First-principles data

Calculations on orthorhombic Ag$_{2}$ZnSiSe$_{3}$S (Pmn2$_{1}$, No. 31) with r²SCAN yield a volume per atom of 23.3 Å3/atom.
With PBEsol on HSE06 bands + spin-orbit coupling, we obtain for tetragonal KNaMg$_{2}$P$_{2}$ (P4mm, No. 99) an isotropic average of the electron mobility at T = 300 K of 128.0 cm2/V·s, an electron mobility (⊥ c, 300 K) of 138.3 cm2/V·s and an electron mobility (∥ c, 300 K) of 107.4 cm2/V·s.
With GFN1-xTB (tight binding), we obtain for tetragonal In$_{2}$Al$_{2}$P$_{3}$As (P-4m2, No. 115) (+1.5% uniaxial strain along [110]) a total energy per atom referenced to zero strain of 0.880 meV per atom and an axial stress under uniaxial loading (tensile positive) of 0.812 GPa.
Calculations on tetragonal Zr$_{2}$Ag$_{3}$ (I4/mmm, No. 139) with LDA yield a theoretical E$_{gap}$ of 0.00 eV.
Calculations on tetragonal BaAl$_{2}$Se$_{4}$ (I4/m, No. 87) with GGA-PBEsol (remark: doubtful) yield a hole effective mass (harmonic mean over directions) of 0.822 m_e.
Calculations on monoclinic NaTl$_{2}$TaO$_{4}$ (Cm, No. 8) with LDA yield an electron effective mass of 0.63 m_e.
With GGA-PBEsol, we obtain for InCuHgSiS4 (I-4) a lowest Γ-point phonon frequency excluding acoustic modes (imaginary reported as negative) of 19.47 cm^-1.
With GGA-PBEsol, we obtain for rock-salt AgCl (Fm-3m) (+1.6% uniaxial strain along [111]) a total energy per atom referenced to zero strain of 0.225 meV per atom and an axial stress under uniaxial loading (tensile positive) of 0.226 GPa.
Calculations on TiAl2 (P63/mmc) with GGA-PBEsol (remark: doubtful) yield an intrinsic resistivity at 300 K of 34.9 uOhm cm.
Calculations on 2H-Si (-0.75% biaxial strain in the (0001) plane) with r²SCAN yield an a-axis lattice constant of 3.801 angstrom, a lattice parameter c of 6.352 angstrom, a density ρ of 2.348 g/cm3, a nearest-neighbor distance averaged over all atoms of 2.339 angstrom, a shortest Si–X distance (X in the first shell) of 2.339 angstrom and a maximum first-shell bond length around silicon of 2.367 angstrom. Experiment gives unstrained Si (diamond, Fd-3m) a density of 2.32 g/cm³ (99.95% purity). Experiment gives unstrained Si (δ, hP4, P63/mmc) a = 3.8, c = 6.28 Å (metastable, decompressed from β-Si).
Calculations on orthorhombic Zr$_{2}$AlSiGe (Imm2, No. 44) with HSE yield a volume per atom of 17.6 Å3/atom.
Calculations on Rb2K3LiO2Te (Pmm2) with GGA-PBEsol (remark: without LO-TO splitting) yield a highest Γ-point phonon frequency of 782 cm^-1.
With MACE-MPA-0 (machine-learned potential), we obtain for In5Sn (C2) a lowest Γ-point phonon frequency excluding acoustic modes (imaginary reported as negative) of 20.12 cm^-1.
Calculations on BaZnOS (P63mc) with r²SCAN yield an E$_{f}$ of -2.00 eV/atom.
With PBEsol+DMFT, we obtain for monoclinic HfZrNiS$_{4}$ (Cm, No. 8) (+1% biaxial strain in the (001) plane) a theoretical E$_{gap}$ of 0.23 eV.
With HSEsol, we obtain for tetragonal Zr$_{2}$Nb$_{2}$Pd (I4/mmm, No. 139) a theoretical E$_{gap}$ of 0.00 eV.
Calculations on rhombohedral Ge$_{2}$RuNbO$_{6}$ (R3, No. 146) with r2SCAN+rVV10 yield a lowest Γ-point phonon frequency excluding acoustic modes (imaginary reported as negative) of -248.8 cm^-1.
With WC, we obtain for hexagonal BaGeSb (P-6m2, No. 187) (on the lattice of BaGeAs) (remark: doubtful) an average Fermi velocity of 6.716 10⁵ m/s.
With r2SCAN+SOC, we obtain for tetragonal ZrAlGa$_{2}$ (P4/mmm, No. 123) (on the lattice of ZrZnGa2) a DOS near E$_{F}$ (about ±0.2 eV) of 0.413 states/eV per atom and an average Fermi velocity of 7.594 10⁵ m/s.
With MS2, we obtain for FeSi2 (Fm-3m) (+3.6% biaxial strain in the (001) plane, other dimensions held) a DOS near E$_{F}$ (about ±0.2 eV) of 0.966 states/eV per atom, an average Fermi velocity of 3.853 10⁵ m/s, a total energy per atom referenced to zero strain of 35.51 meV per atom and a mean in-plane stress σ$_{∥}$ (positive = tensile) of 11.54 GPa.
With r²SCAN, we obtain for tetragonal Mg$_{2}$HgZnSe$_{4}$ (P-4m2, No. 115) a hole effective mass (harmonic mean over directions) of 0.392 m_e.
Calculations on 3R-WS$_{2}$ (R3m, No. 160) with rev-vdW-DF2 (remark: without LO-TO splitting) yield a highest Γ-point phonon frequency of 424 cm^-1. In experiments on WS2 (P63/mmc), the highest zone-centre phonon is 438 cm⁻¹ (at 300 K, by infrared reflectance, on a pressed pellet).
Calculations on tetragonal Ga$_{2}$Al$_{4}$P$_{3}$As$_{3}$ (P-4m2, No. 115) with SOGGA yield a volume per atom of 21.4 Å3/atom.
Calculations on B33 HfPt (Cmcm, No. 63) with r²SCAN yield an E$_{f}$ of -1.22 eV/atom. In the lab, it shows a formation enthalpy of -226 kJ/mol (experimental value quoted from Gachon et al.).
With r2SCAN+rVV10, we obtain for monoclinic Li$_{2}$SnPbBr$_{6}$ (Pm, No. 6) a volume per atom of 30.5 Å3/atom.
Calculations on Ag2InBS4 (I-4) (+3% biaxial strain in the (001) plane) with PET-OMat-S (machine-learned potential) yield a volume per atom of 20.9 Å3/atom.
With r2SCAN+rVV10, we obtain for monoclinic CdSbO$_{2}$F (P2$_{1}$/m, No. 11) a lowest Γ-point phonon frequency excluding acoustic modes (imaginary reported as negative) of 37.24 cm^-1.
With optB88-vdW, we obtain for cubic NiInGe (F-43m, No. 216) a DOS near E$_{F}$ (about ±0.2 eV) of 0.385 states/eV per atom, an average Fermi velocity of 8.431 10⁵ m/s, a polycrystalline shear modulus in the Voigt-Reuss-Hill approximation of 27.13 GPa, an E$_{Hill}$ of 73.78 GPa, a C$_{11}$ of 137.2 GPa and a C$_{12}$ of 62.88 GPa.
Calculations on hexagonal Ti$_{4}$Ga$_{3}$ (P6/mmm, No. 191) with optB86b-vdW yield a volume per atom of 15.5 Å3/atom.
With PET-MAD-S 1.6 (machine-learned potential), we obtain for monoclinic Ba$_{4}$ZnBi$_{5}$ (C2/m, No. 12) (remark: doubtful: the cell and its end members may not have kept one structure) an energy relative to the composition-weighted average of Ba$_{2}$Zn$_{3}$ and Ba$_{2}$Bi$_{3}$ in their Immm forms of -47.70 meV per atom.
Calculations on HfPtNiZn (F-43m) with PBEsol+DMFT yield a highest long-lived on-site d-electron moment in the paramagnetic (PM) phase of 0.102 μ_B, a max. instantaneous d moment of 0.998 μ_B and a m*/m$_{band}$ of 1.187.
Calculations on Cd3ZnTe3S (Pmm2) (+2% uniaxial strain along [001], other dimensions held) with r²SCAN yield a total energy per atom referenced to zero strain of 2.167 meV per atom and an axial stress under uniaxial loading (tensile positive) of 1.123 GPa.